Calculated properties

barium chromate(V) (space group R-3m, #166) | r2SCAN+rVV10 | average volume per atom: 15 Å^3/atom; vs measured: volume 15.68 Å³/atom (296 K, diffraction)
HgF2 (space group Fm-3m) | PBE+D3 | average volume per atom: 15 Å^3/atom; vs measured: volume 14.17 Å³/atom (diffraction)
AgTe2Tl (space group I-4m2, #119) | revPBE+D3 | average volume per atom: 27 Å^3/atom; vs measured: volume 29.23 Å³/atom (diffraction)
KP3Si2 (space group C2/c, #15) | DFT-LDA | average volume per atom: 21 Å^3/atom; vs measured: volume 22.44 Å³/atom (296 K, diffraction)
calcium dialuminate (space group C2/c, #15) | revPBE | average volume per atom: 13 Å^3/atom; vs measured: volume 12.42 Å³/atom (295 K, diffraction)
B3 beryllium sulfide | OFR2 | average volume per atom: 14 Å^3/atom
CaMn2O4 (space group Pbcm) | r2SCANh | average volume per atom: 11 Å^3/atom; vs measured: volume 10.64 Å³/atom (2 K, diffraction)
cubic sodium chlorate | r2SCAN meta-GGA | average volume per atom: 14 Å^3/atom; vs measured: volume 14.12 Å³/atom (diffraction)
PbBrF (space group P4/nmm) | DFT-LDA | average volume per atom: 21 Å^3/atom; vs measured: volume 22.10 Å³/atom (diffraction)
filled skutterudite CaFe4Sb12 | vdW-DF3-opt2 | average volume per atom: 23 Å^3/atom
calcium fluoride phosphate (space group P63/m, #176) | r2SCAN meta-GGA | average volume per atom: 12 Å^3/atom; vs measured: volume 12.47 Å³/atom (diffraction)
orthorhombic chromium arsenide | vdW-DF3-opt2 | average volume per atom: 15 Å^3/atom; vs measured: volume 15.57 Å³/atom (diffraction)
rock-salt barium sulfide | revPBE | average volume per atom: 34 Å^3/atom; vs measured: volume 32.58 Å³/atom (diffraction)
cobalt diphosphide (space group P21/c, #14) | optB86b-vdW | average volume per atom: 13 Å^3/atom
cesium (space group Im-3m, #229) | vdW-DF2 | average volume per atom: 107 Å^3/atom; vs measured: volume 111.66 Å³/atom (78 K, diffraction)
CaFeSi2O6 (space group C2/c) | HSE06+D3 | average volume per atom: 11 Å^3/atom; vs measured: volume 11.23 Å³/atom (100 K, diffraction)
RhSb3 (space group Im-3) | MS2 | average volume per atom: 25 Å^3/atom; vs measured: volume 24.59 Å³/atom (diffraction)
akermanite dicalcium magnesium disilicate | B3LYP | average volume per atom: 13 Å^3/atom; vs measured: volume 12.93 Å³/atom (diffraction)
orthorhombic gadolinium orthoferrite | HSE06+D3 | average volume per atom: 11 Å^3/atom; vs measured: volume 11.50 Å³/atom (diffraction)
Ca10Ge16B6O51 (space group Pba2) | GGA-PBEsol | average volume per atom: 11 Å^3/atom
ruthenium diselenide (space group Pa-3, #205) | r2SCAN-L | average volume per atom: 18 Å^3/atom; vs measured: volume 17.41 Å³/atom (diffraction)
cubic zirconia | revTPSS | average volume per atom: 11 Å^3/atom; vs measured: volume 10.99 Å³/atom (diffraction)
rock-salt scandium nitride (space group Fm-3m, #225) | HSE06 hybrid DFT | average volume per atom: 11 Å^3/atom; vs measured: volume 10.94 Å³/atom (diffraction)
hexagonal rhenium diboride | vdW-DF3-opt2 | average volume per atom: 9 Å^3/atom; vs measured: volume 9.08 Å³/atom (diffraction)